{"formula": "(100) PoGa2Se4 surface", "sg": "I4/m, no. 87", "case": "11.3 Å film", "xc": "OFR2", "VBM depth below vacuum [eV]": 5.60}
{"formula": "MgMoIr2", "sg": "P4/mmm", "xc": "PBEsol", "N(E) within ~0.4 eV of E_F [states/eV per atom]": 0.591}
{"formula": "nickel monosilicide (NiSi)", "sg": "Pmmn, no. 59", "xc": "r2SCAN", "remark": "doubtful: the k-mesh, or the interpolation on it, may be too coarse", "a-axis lattice constant [Å]": 2.950, "lattice parameter b [Å]": 3.282, "lab value": "a = 3.027 Å (powder XRD, on the paper's own axes)"}
{"formula": "SrAu2Ge2", "sg": "P4/nmm", "case": "(110) surface, 4.4 Å film", "xc": "r2SCAN", "avg. NN distance r_NN [Å]": 2.606, "slab thickness between the outermost nuclei [Å]": 2.756, "shortest interatomic distance [Å]": 2.418}
{"formula": "Zr4BN2", "sg": "Cmcm, no. 63", "case": "C_{N} defect, 1 in 12", "xc": "PBEsol", "ΔE_sub [eV]": 2.08}
{"formula": "PdGa3", "sg": "Cmcm, no. 63", "xc": "PBEsol", "wavenumber of the lowest-lying optical phonon at the Brillouin zone centre (negative if imaginary) [cm⁻¹]": 62.83}
{"formula": "(100) HfGeSe surface", "sg": "P4/nmm, no. 129", "case": "14.7 Å film", "xc": "r2SCAN", "avg. NN distance r_NN [Å]": 2.690, "slab thickness between the outermost nuclei [Å]": 13.25, "shortest interatomic distance [Å]": 2.603}
{"formula": "(101) trirutile lithium hexafluorogermanate surface", "case": "8.1 Å film", "xc": "PBEsol", "surface energy per unit area [J/m^2]": 0.26}
{"formula": "(010) Na6CdGe2 surface", "sg": "C2/m, no. 12", "case": "7.8 Å film", "xc": "vdW-DF-cx", "remark": "doubtful: it includes the strain energy of another functional's geometry", "surface energy per unit area [J/m^2]": 0.57}
{"formula": "SrO3", "sg": "Aea2, no. 41", "xc": "HSE06", "ΔH_f [eV atom⁻¹]": -1.38}
{"formula": "NbCoP", "sg": "Pnma", "case": "(100) surface, 12.1 Å film", "xc": "PBEsol", "surface energy per unit area [J/m^2]": 3.03}
{"formula": "(110) Fe2HfF8 surface", "sg": "I-42m, no. 121", "case": "7.0 Å film", "xc": "PET-OMat-S (machine-learned potential)", "surface energy per unit area [J/m^2]": 0.57}